Experiment gives Sn (Fd-3m) a C11 of 69 GPa (semiconducting form) and a C12 of 29 GPa (diamond). Experiment gives Sn (I41/amd) a Young's modulus of 45 GPa (approximate). Experiment gives Sn (beta (white tin), I41/amd) a Poisson's ratio of 0.33. Experiment gives Sn (β, I41/amd) a shear modulus of 18.4 GPa (293 K). revPBE+D3 predicts that gray tin (Sn) has an aggregate shear modulus of 21.8 GPa, an E_iso of 55.4 GPa, a polycrystalline Poisson's ratio ν of 0.268, a C11 of 59.5 GPa, a C12 of 30.0 GPa and a C13 of 30.0 GPa.
In experiments on Ni3V2O8 (Cmce), a = 5.932, b = 11.385, c = 8.239 Å (powder, 299 K, X-ray diffraction, on the paper's own axes). r²SCAN+D3 gives orthorhombic Ni₃V₂O₈ in Cmce a unit cell dimension a of 5.858 Å, a b-axis length of 11.338 Å and a length of lattice vector c of 8.168 Å.